DFT results

DFT (PBEsol) gives A15 Mo₃Ga (+1.2% biaxial strain in the (110) plane) a density of states within about 0.2 eV of the Fermi level of 0.458 states/eV per atom, an energy relative to the unstrained cell of 5.409 meV/atom and a mean in-plane stress, positive in tension of 5.099 GPa. PBE0@PBE predicts that Na₂HCl (R-3m, #166) has a theoretical smallest direct gap of 5.910 eV. PET-OMAD-S (machine-learned potential) predicts that ZrTaNb2N4 (R-3m) has a volume of 10.8 Å³/atom. TPSS gives SnSi6Ge7 (R3m) a formation energy of 0.07 eV/atom. PET-OMat-S+D3(BJ) (machine-learned potential) predicts that ScCuTe₂ (P3m1, #156) (+2% uniaxial strain along [11-20]) has a lowest optical phonon at the zone centre (negative if imaginary) of 69.07 cm⁻¹. DFT (PBEsol) predicts that TiIr₂NbO₈ (Imm2, #44) has a theoretical band gap of 0.00 eV. DFT-LDA gives WMo3S8 (Pmm2) (remark: doubtful) a mean electron effective mass of 0.70 m_e. DFT (PBEsol) predicts that GeSiCSn (P3m1, #156) has a density of states within about 0.4 eV of the Fermi level of 0.192 states/eV per atom. optB88-vdW gives bcc Na a density of states within about 0.2 eV of the Fermi level of 0.447 states/eV per atom and a mean Fermi velocity of 10.99 10⁵ m/s. GLLB-SC gives Cd4SiS6 (Cc) a hole mass (harmonic mean over directions) of 1.361 m_e. r2SCAN meta-GGA gives ReAsBr (P-6m2, #187) (on the lattice of RePBr) a net magnetic moment of 0.37 μB/atom. HSE06@PBE predicts that MgZn₂O₃ (Cm, #8) (+2.4% biaxial strain in the (100) plane) has a theoretical smallest direct gap of 3.206 eV. When MgZn2O3 (alloy, P63mc) is measured, the band gap is 3.99 eV (film, optical transmission). DFT (PBEsol) predicts that Hf₂Nb₃ (Fmmm, #69) (+0.75% biaxial strain in the (100) plane) has a density of states within about 0.2 eV of the Fermi level of 1.474 states/eV per atom, an energy relative to the unstrained cell of 0.784 meV/atom and a mean in-plane stress, positive in tension of 0.995 GPa. PET-OMat-S (machine-learned potential) predicts that LaMnCo (Imma, #74) (+3% biaxial strain in the (001) plane) has a volume of 17.8 Å³/atom. r2SCAN meta-GGA predicts that InAl2N3 (P63mc) has a theoretical band gap of 1.72 eV. DFT (PBEsol) predicts that CoCu (P-6m2, #187) has a volume of 10.9 Å³/atom. DFT (PBEsol) gives ordered GaSb₀.₇₅As₀.₂₅ (P-43m, #215) (on the lattice of Ga4Sb3P) (remark: doubtful) a density of states within about 0.2 eV of the Fermi level of 0.036 states/eV per atom. HSE06 hybrid DFT gives a two-dimensional (2D) nanosheet of GaAsSe₂Te (on the lattice of ScAsSe2Te) (remark: doubtful) an ionization energy of 5.93 eV. DFT (PBE) gives ordered Sn₀.₅Ge₀.₅Te (C2/m, #12) (-1.5% biaxial strain in the (100) plane) an energy relative to the unstrained cell of 2.740 meV/atom and a mean in-plane stress, positive in tension of -0.996 GPa. WC predicts that a two-dimensional (2D) nanosheet of ScSbSe₃ has a hole mass (harmonic mean over directions) of 0.377 m_e. r2SCAN meta-GGA gives YPt₂CdP (P4/nmm, #129) a density of states within about 0.2 eV of the Fermi level of 0.451 states/eV per atom. DFT-LDA gives VN (P6₃/mmc, #194) a density of states within about 0.2 eV of the Fermi level of 0.462 states/eV per atom. DFT (PBEsol) predicts that YSc₂InN₄ (I-4m2, #119) (remark: doubtful) has a static dielectric constant of 72.3. HSE03 gives a two-dimensional (2D) nanosheet of CoIrCl₆ (+2.25% biaxial strain in its plane) a theoretical band gap of 2.13 eV.